Lattice constant c: calculated and measured

CsHF2 (I4/mcm). Measurements give 7.84 Å (α, 313 K). Calculations give 7.514 Å with DFT-LDA.

tetrarooseveltite (BiAsO4). In the lab it is 11.69 Å (X-ray powder diffraction). Calculations give 11.87 Å with GGA-PBE, 11.65 Å with GGA-PBEsol, 11.69 Å with HSE and 11.7 Å with r²SCAN.

PbO2 (P42/mnm). In the lab it is 3.379 Å (rutile), 3.36 Å (rutile type), 3.387 Å (diffraction) and 3.4 Å (tetragonal). Calculations give 4.897 Å with GGA-PBEsol.

AlPO4 (P6222). In the lab it is 11.05 Å (high-quartz, high-temperature form). Calculations give 11.26 Å with HSE.